First-principles data

[GW (G0W0 from HSE06)] F₆LiRu in P312, trigonal: computed band gap = 5.90 eV
[DFT-r2SCAN] NaInSTe in Cc: density = 3.879 g/cm³, mean distance to the nearest neighbour = 2.628 Å, lattice constant a = 9.670 Å, lattice constant b = 9.778 Å, lattice constant c = 7.004 Å, β of the conventional cell = 129.7 °
[DFT (LDA)] S₄Se₆Sn₄Ti in P3m1, trigonal, (0001) in-plane biaxial strain of +2.25%: energy relative to the unstrained cell = 8.692 meV/atom, mean in-plane stress, positive in tension = 2.588 GPa
[r2SCAN+D3(BJ)] trigonal Se in P3₁21, trigonal: lowest optical phonon at the zone centre (negative if imaginary) = 107.1 cm⁻¹, mean lattice thermal conductivity at 300 K = 2.108 W/(m K), lattice thermal conductivity across the c axis at 300 K = 0.850 W/(m K), lattice thermal conductivity along the c axis at 300 K = 4.625 W/(m K), mean lattice thermal conductivity at 300 K with a single isotope of each element = 2.147 W/(m K) [expt.: thermal conductivity 2 W/(m K) (298 K), thermal conductivity 1.3 W/(m K) (in the basal plane, 300 K, compiled reference value), thermal conductivity 4.5 W/(m K) (along c, 300 K)]
[DFT-r2SCAN] HfN₂STi in I4mm, tetragonal: highest zone-centre vibration of the computed cell = 842.3 cm⁻¹
[mTASK] AsB₄N₂P in Pm, monoclinic: density of states within about 0.2 eV of the Fermi level = 0.009 states/eV per atom
[DFT-r2SCAN] CuFeNNi₂ in P4/mmm, tetragonal: volume = 10.5 Å³/atom
[DFT-HSE06] HfZrSi2O8 in I-4, +2.4% biaxial strain in the (001) plane, other dimensions held: computed smallest direct gap = 6.021 eV
[DFT-PBEsol] Al₂GaIn₂Sb₅ in Imm2, orthorhombic: formation energy = -0.09 eV/atom
[DFT-r2SCAN] AcCsF₄ in P4/mmm, tetragonal, uniaxial strain ∥ [001]: +1%: lattice constant a = 4.245 Å, lattice constant c = 7.068 Å, density = 5.683 g/cm³, mean distance to the nearest neighbour = 2.613 Å, shortest distance from F to its first shell of neighbours = 2.530 Å, longest distance from F to its first shell of neighbours = 3.026 Å
[DFT-HSE06] CoGaGe in F-43m, cubic: elastic constant C44 = 48.76 GPa, Poisson's ratio (Hill average) = 0.357, longitudinal speed of sound in a polycrystal = 5.135 km/s, transverse speed of sound in a polycrystal = 2.420 km/s, elastic Debye temperature = 333.0 K
[DFT-r2SCAN] fcc Pt, (110) in-plane biaxial strain of +1%: volume = 15.4 Å³/atom [expt.: unstrained Pt (Fm-3m): volume 15.09 Å³/atom (diffraction)]
[r2SCAN+SOC] LaYPt2 in Amm2, -0.8% biaxial strain in the (001) plane: density of states within about 0.2 eV of the Fermi level = 0.653 states/eV per atom, mean Fermi velocity = 4.533 10⁵ m/s, energy relative to the unstrained cell = 1.260 meV/atom, mean in-plane stress, positive in tension = -1.059 GPa
[DFT-HSE06] C₄Cs₂KPt₂Rb in Cm, monoclinic: energy of mixing from CsRbPtC2 and CsKPtC2 in the P3m1 structure = -0.018 meV/atom
[DFT-HSE06] ScTiRu in P-62m: computed band gap = 0.00 eV
[PET-OMat-S (machine-learned potential)] Ag₃CuSe₆Si₂ in P1, triclinic: shear modulus (Hill average) = 16.60 GPa, Young's modulus (Hill average) = 44.79 GPa, highest zone-centre vibration of the computed cell = 430.1 cm⁻¹, energy of mixing from Cu2SiSe3 and Ag2SiSe3 in the Cmc21 structure = 6.418 meV/atom, Poisson's ratio (Hill average) = 0.349, longitudinal speed of sound in a polycrystal = 3.710 km/s
[PET-OMAD-S (machine-learned potential)] HfInTiZn in P4mm, tetragonal, (001) in-plane biaxial strain of +2.4%: energy relative to the unstrained cell = 6.250 meV/atom, mean in-plane stress, positive in tension = 2.107 GPa
[DFT-r2SCAN] GaMg₃O₆Sc in R3m, rhombohedral: computed smallest direct gap = 3.408 eV
[MACE-MPA-0 (machine-learned potential)] LaNi₂Y in Pm, monoclinic: volume = 21.5 Å³/atom
[DFT-HSE06] BaMg2Ag3 in P6/mmm: computed band gap = 0.00 eV
[LDA (VWN)] CaGa₂Pt₂Sr in P-3m1, trigonal: density of states within about 0.2 eV of the Fermi level = 0.578 states/eV per atom
[SevenNet-0 (machine-learned potential)] Mn₃Si in Pm-3m, cubic (remark: without LO-TO splitting): highest zone-center phonon = 264 cm-1
[r2SCAN+SOC] F₆FrRu in R-3, rhombohedral: magnetic moment = 0.37 μB/atom
[DFT-r2SCAN] Ga₅In₂N₆Sb in R3m, rhombohedral: density = 6.243 g/cm³, mean distance to the nearest neighbour = 2.028 Å, lattice constant a = 3.274 Å, lattice constant c = 67.42 Å, mean distance from the N site to its 4 nearest neighbours = 2.013 Å